Simulation summary

According to SevenNet-0 (machine-learned potential), tetragonal SrSe2 (space group I4/mcm, #140) has an elastic stiffness coefficient c44 of 12.41 GPa, a Poisson's ratio from the Hill-averaged bulk and shear moduli of 0.368, a polycrystalline longitudinal sound velocity of 3.323 km s⁻¹, a polycrystalline shear wave velocity of 1.516 km s⁻¹ and a Θ_D (elastic) of 166.6 K.
Experiment gives Ti2CN (alloy, Fm-3m) a Poisson's ratio of 0.17 (sound velocity). At the SevenNet-0 (machine-learned potential) level, tetragonal Ti2CN (space group P4/mmm, #123) shows an elastic stiffness coefficient c44 of 135.4 GPa, a Poisson's ratio from the Hill-averaged bulk and shear moduli of 0.251, a polycrystalline longitudinal sound velocity of 9.660 km s⁻¹, a polycrystalline shear wave velocity of 5.572 km s⁻¹ and a Θ_D (elastic) of 859.0 K.
Experimentally, LuH2 (Fm-3m) has a Debye temperature of 361 K. According to r2SCAN, fluorite-type LuH2 (space group Fm-3m) has an elastic stiffness coefficient c44 of 86.87 GPa, a Poisson's ratio from the Hill-averaged bulk and shear moduli of 0.209, a polycrystalline longitudinal sound velocity of 4.498 km s⁻¹, a polycrystalline shear wave velocity of 2.728 km s⁻¹ and a Θ_D (elastic) of 411.6 K.
Measurements on Pd (Fm-3m) find a C44 of 71.2 GPa (fcc, 0 K), a Poisson's ratio of 0.393 (polycrystal, 291 K, cast), a longitudinal speed of sound of 4.64 km/s (cubic, 0 K), a transverse speed of sound of 1.958 km/s (298 K, quasi-isotropic) and a Debye temperature of 274 K (fcc). According to PBEsol, face-centered cubic Pd has an elastic stiffness coefficient c44 of 78.63 GPa, a Poisson's ratio from the Hill-averaged bulk and shear moduli of 0.381, a polycrystalline longitudinal sound velocity of 4.806 km s⁻¹, a polycrystalline shear wave velocity of 2.111 km s⁻¹ and a Θ_D (elastic) of 290.3 K.